YP (Fm-3m): calculated and measured properties

### Formation energy
| source | value | notes |
|---|---|---|
| AM05 | -1.69 eV/atom | calculated |
| MACE-MPA-0 (machine-learned potential) | -1.644 eV/atom | calculated |
| DFT-LDA | -1.751 eV/atom | calculated |
| GGA-PBEsol | -1.678 eV/atom | calculated |
| PET-MAD-S 1.6 (machine-learned potential) | -1.891 eV/atom | calculated |
| GGA-PBE | -1.685 eV/atom | calculated |
| experiment | -73.7 kcal/mol, or -1.6 eV/atom | formation enthalpy, NaCl type |

### Lattice constant a
| source | value | notes |
|---|---|---|
| GGA-PBEsol | 5.603 Å | calculated |
| experiment | 5.662 Å | diffraction |

### Volume
| source | value | notes |
|---|---|---|
| GGA-PBE | 22.78 Å³/atom | calculated |
| MACE-MPA-0 (machine-learned potential) | 22.78 Å³/atom | calculated |
| DFT-LDA | 21.45 Å³/atom | calculated |
| optB86b-vdW | 22.43 Å³/atom | calculated |
| PET-MAD-S 1.6 (machine-learned potential) | 23.01 Å³/atom | calculated |
| SevenNet-0 (machine-learned potential) | 22.9 Å³/atom | calculated |
| PET-OMAD-S (machine-learned potential) | 21.98 Å³/atom | calculated |
| SevenNet-l3i5 (machine-learned potential) | 22.88 Å³/atom | calculated |
| MS-B86bl | 23.11 Å³/atom | calculated |
| HSE | 22.74 Å³/atom | calculated |
| r²SCAN | 22.94 Å³/atom | calculated |
| MS2 | 22.77 Å³/atom | calculated |
| GGA-PBEsol | 21.99 Å³/atom | calculated |
| BLYP | 23.85 Å³/atom | calculated |
| experiment | 22.69 Å³/atom | diffraction |
| experiment | 22.57 Å³/atom | diffraction |

### Band gap
| source | value | notes |
|---|---|---|
| optB86b-vdW | 0.00 eV | calculated |
| GGA-PBE | 0.00 eV | calculated |
| MS-B86bl | 0.00 eV | calculated |
| PBEsol+SOC | 0.00 eV | calculated |
| r2SCAN+rVV10 | 0.00 eV | calculated |
| DFT-LDA | 0.00 eV | calculated |
| revPBE | 0.00 eV | calculated |
| r²SCAN | 0.00 eV | calculated |
| PBE+SOC | 0.00 eV | calculated |
| HSE | 0.00 eV | calculated |
| SCAN | 0.00 eV | calculated |
| HSEsol | 0.00 eV | calculated |
| MS2 | 0.00 eV | calculated |
| GGA-PBEsol | 0.00 eV | calculated |
| experiment | 1.0 eV | - |

### Density
| source | value | notes |
|---|---|---|
| GGA-PBEsol | 4.527 g/cm³ | calculated |
| experiment | 4.32 g/cm³ | X-ray |